| compound | space group | method | result | experiment |
|---|---|---|---|---|
| Ba6PdPtAu | P-31c, trigonal | r²SCAN | electrons per atom (filled shells, Ba 5p) 6.0; band centre from the Fermi level (filled shells, Ba 5p) -14.32 eV; electrons per atom (filled shells, Pd 4d) 9.7; band centre from the Fermi level (filled shells, Pd 4d) -2.84 eV; electrons per atom (filled shells, Pt 5d) 9.5; band centre from the Fermi level (filled shells, Pt 5d) -2.99 eV | - |
| Pb2MgSnS5 | Cmc21, orthorhombic | r2SCAN+rVV10 | electrons per atom (filled shells, S 3p) 4.8; band centre from the valence band top (filled shells, S 3p) -2.54 eV | - |
| Tl2HgSn3Cl8 | R3m, rhombohedral | r2SCAN+rVV10 | mean Bader basin volume (Tl) 38.5 Å³; mean Bader basin volume (Hg) 52.1 Å³; mean Bader basin volume (Sn) 22.5 Å³; mean Bader basin volume (Cl) 34.2 Å³ | - |
| IrPtGe | F-43m, cubic | r²SCAN | colour CIELAB (L*) 82; colour CIELAB (a*) -4; colour CIELAB (b*) 5; colour CIELAB (C*) 6 | - |
| TlAs4O6Br | P6/mmm, hexagonal | r2SCAN+rVV10 shifted to the HSE06 gap | onset of direct absorption at 1 per μm 4.71 eV; calculated onset above band gap 0.37 eV; onset of direct absorption at 10 per μm 4.75 eV; direct absorption at 589 nm 0.00 per μm; efficiency of an ideal solar cell 0.5 μm thick by direct absorption 0.0 % | - |
| Rb2KBP2 | C2/c, monoclinic | r2SCAN+rVV10 | energy of formation -0.53 eV per atom | - |
| LaCu2Sn2 | P21/m, monoclinic | r²SCAN | volume 21.5 Å³ per atom | LaCu2Sn2 (P4/nmm): volume = 20.94 Å³/atom (diffraction) |
| BiHgI | C2/m, monoclinic | r2SCAN+rVV10 shifted to the HSE06 gap | refractive index at 589 nm (at 17° from a) 3.27; refractive index at 589 nm (along b) 4.00; refractive index at 589 nm (at 11° from c) 4.49 | - |
| TaMo10 | C2/m | r²SCAN | interband ε2 (0.5 eV) 47; interband ε2 (0.75 eV) 24; interband ε2 (1 eV) 25; interband ε2 (1.25 eV) 26; interband ε2 (1.5 eV) 31; interband ε2 (2 eV) 30 | - |
| HoCrTeO6 | P-31c, trigonal | r2SCAN+U | mean Bader basin volume (Ho) 13.4 Å³; mean Bader basin volume (Cr) 7.7 Å³; mean Bader basin volume (Te) 8.4 Å³; mean Bader basin volume (O) 13.3 Å³ | - |
| La8CoPdPt2 | P2/m, monoclinic | r²SCAN | states at the Fermi level per eV per atom of its element (La 5d) 0.77; states at the Fermi level per eV per atom of its element (La 4f) 0.081; states at the Fermi level per eV per atom of its element (Co 3d) 0.28; states at the Fermi level per eV per atom of its element (Pd 4d) 0.10; states at the Fermi level per eV per atom of its element (Pt 5d) 0.089 | - |
| TiMnAl2 | P4/mmm | r²SCAN | energy of formation -0.39 eV per atom | - |